We ran r²SCAN on NaLi₅Mn₃F₁₈ [C2] and found that its maximum spin magnetic moment on a single atom is 2.820 μ_B. We ran r²SCAN on Rb₂B₂VO₆ [R3̄m] and found that its maximum spin magnetic moment on a single atom is 1.040 μ_B. When MgCo₄O₈ [R3m] is calculated with GGA-PBEsol, the maximum spin magnetic moment on a single atom is 2.683 μ_B. When Ti5Mn2Co21 [P-3m1] is calculated with GGA-PBE, the maximum spin magnetic moment on a single atom is 1.810 μ_B. We ran PBE+U on Cs₂CoF₄ [I4/mmm] and found that its maximum spin magnetic moment on a single atom is 2.800 μ_B. When an atomically thin sheet of cerium tritelluride (in-plane strain: -1%, biaxial) is calculated with GGA-PBE, the maximum spin magnetic moment on a single atom is 0.639 μ_B. We ran GGA-PBEsol on Ca₂Mn₂N [P4/mmm] (biaxially strained by -1% in the (001) plane) (remark: doubtful: differences from other cells or methods may come from unequal k-meshes, smearings or other settings) and found that its maximum spin magnetic moment on a single atom is 3.853 μ_B. We ran r²SCAN on Ca3NiTa2O9 [P-3m1] and found that its maximum spin magnetic moment on a single atom is 1.690 μ_B. As measured, LiFePO4 (Pnma) has an ordered moment of 4.09 μB (for Fe). We ran LDA on lithium iron(II) phosphate [Fdd2] ((001)-layered antiferromagnetic order) and found that its maximum spin magnetic moment on a single atom is 3.417 μ_B. When Gd₂NiB₁₀ [Pbam] is calculated with PBE+U, the maximum spin magnetic moment on a single atom is 6.860 μ_B. We ran GGA-PBE on Hf₄CrSi [P4/mcc] and found that its maximum spin magnetic moment on a single atom is 0.000 μ_B. We ran r²SCAN on CaMnC₂O₆ [R3̄] (with the lattice vectors of CaMgC₂O₆) and found that its maximum spin magnetic moment on a single atom is 4.544 μ_B. When VHfZrNbO₈ [I4̄] (at p = 1.5 GPa) is calculated with GGA-PBEsol, the maximum spin magnetic moment on a single atom is 1.325 μ_B. We ran r²SCAN on Fe₃Al₂VO₈ [C2/m] and found that its maximum spin magnetic moment on a single atom is 3.840 μ_B. When Sr₂BiVO₆ [I4mm] is calculated with r²SCAN, the maximum spin magnetic moment on a single atom is 0.000 μ_B. When Ni₄ZnO₅ [C2/m] is calculated with r²SCAN, the maximum spin magnetic moment on a single atom is 1.610 μ_B.